Formula & Space group & System & Functional & Remark & Result & measured \\
\hline
niobium dioxide & C2/m, no. 12 & - & MACE-MPA-0 (machine-learned potential) & - & energy of formation -2.58 eV per atom & NbO2 (I41/a): formation enthalpy -796 kJ/mol, or -2.75 eV/atom (298 K, thermochemical tables) \\
Co3 Fe1 Ti12 & C2/m, no. 12 & under biaxial strain of -3% in the (001) plane & vdW-DF & - & density of states within about 0.4 eV of the Fermi level 1.206 states/eV per atom & - \\
Bi3 Cd2 Mn1 S6 & C2/m, no. 12 & - & PBEsol & not the ground state & mean distance from the Cd site to its 6 nearest neighbours 2.622 Å & - \\
Fe1 Mn5 & Cm, no. 8 & under biaxial strain of -0.8% in the (100) plane & r2SCAN & - & lattice constant a 9.020 Å; lattice constant b 2.430 Å; lattice constant c 5.766 Å; density 8.960 g/cm³; mean distance to the nearest neighbour 2.396 Å; shortest distance from Mn to its first shell of neighbours 2.388 Å & - \\